PtSe2 (space group P-3m1, no. 164) by RPBE (remark: it relaxed far from the starting structure) => unit-cell parameter a 3.778 angstrom, c lattice constant 7.950 angstrom; vs lab value: a = 3.728, c = 5.081 Å (Cd(OH)2 type, 293 K, X-ray powder diffraction)
CuAu-type NbIr by vdW-DF2 => unit-cell parameter a 2.944 angstrom, c lattice constant 3.979 angstrom; vs lab value: a = 2.848, c = 3.863 Å (diffraction)
magnetoplumbite-type BaFe12O19 by HSEsol => unit-cell parameter a 5.842 angstrom, c lattice constant 22.925 angstrom; vs lab value: a = 5.889, c = 23.18 Å (M-type hexagonal ferrite)
tolbachite (CuCl2) by PBE+D3 => unit-cell parameter a 6.919 angstrom, cell parameter along the b axis 3.292 angstrom, c lattice constant 6.668 angstrom, unit-cell angle β 120.99 °; vs lab value: a = 6.897, b = 3.296, c = 6.816 Å (monoclinic layered, 293 K, x-ray powder diffraction, on the paper's own axes)
NbBr5 (space group P-1) by PBE => unit-cell parameter a 7.325 angstrom, cell parameter along the b axis 7.863 angstrom, c lattice constant 10.278 angstrom, α 109.75 °, unit-cell angle β 90.41 °, γ 116.48 °
Ba2SmInTe5 (space group Cmc21) by r2SCAN+D4 => unit-cell parameter a 4.579 angstrom, cell parameter along the b axis 20.418 angstrom, c lattice constant 14.251 angstrom; vs lab value: a = 4.535, b = 20.151, c = 14.086 Å (153 K, diffraction, on the paper's own axes)
AlSb by rev-vdW-DF2 => unit-cell parameter a 6.195 angstrom; vs lab value: a = 6.136 Å (sphalerite, 298 K)
rutile SnO2 by revPBE => unit-cell parameter a 4.862 angstrom, c lattice constant 3.247 angstrom; vs lab value: a = 4.737, c = 3.186 Å (rutile, diffraction)
chalcopyrite CdGeAs2 by HSE06 => unit-cell parameter a 6.017 angstrom, c lattice constant 11.233 angstrom; vs lab value: a = 5.943, c = 11.217 Å (chalcopyrite, 298 K)
Tl2TeBr6 (space group P4/mnc, no. 128) by r2SCAN => unit-cell parameter a 7.411 angstrom, c lattice constant 11.125 angstrom; vs lab value: a = 7.468, c = 10.682 Å (diffraction)
CeRu4P12 (space group Im-3) by HSE06+D3 => unit-cell parameter a 7.927 angstrom; vs lab value: a = 8.038 Å (filled skutterudite)
antifluorite Mg2Ge by vdW-DF-cx => unit-cell parameter a 6.380 angstrom; vs lab value: a = 6.36 Å (CaF2 type, X-ray powder diffraction)
YNiGe3 (space group Cmmm, no. 65) by MS2 => unit-cell parameter a 4.053 angstrom, cell parameter along the b axis 21.373 angstrom, c lattice constant 4.047 angstrom; vs lab value: a = 4.054, b = 21.52, c = 4.062 Å (orthorhombic SmNiGe3-type, 300 K, Cmmm setting, powder x-ray diffraction with Si reference, on the paper's own axes)
cubic LiI by vdW-DF3-opt2 => unit-cell parameter a 5.934 angstrom; vs lab value: a = 6 Å (rock salt, X-ray diffraction)
Na3MoO4Cl (space group P4/nmm, no. 129) by rVV10 => unit-cell parameter a 7.481 angstrom, c lattice constant 5.315 angstrom; vs lab value: a = 7.494, c = 5.341 Å (296 K, diffraction)
K3Cu3Th2S7 (space group Cmcm, no. 63) by r2SCANh => unit-cell parameter a 4.063 angstrom, cell parameter along the b axis 14.163 angstrom, c lattice constant 24.705 angstrom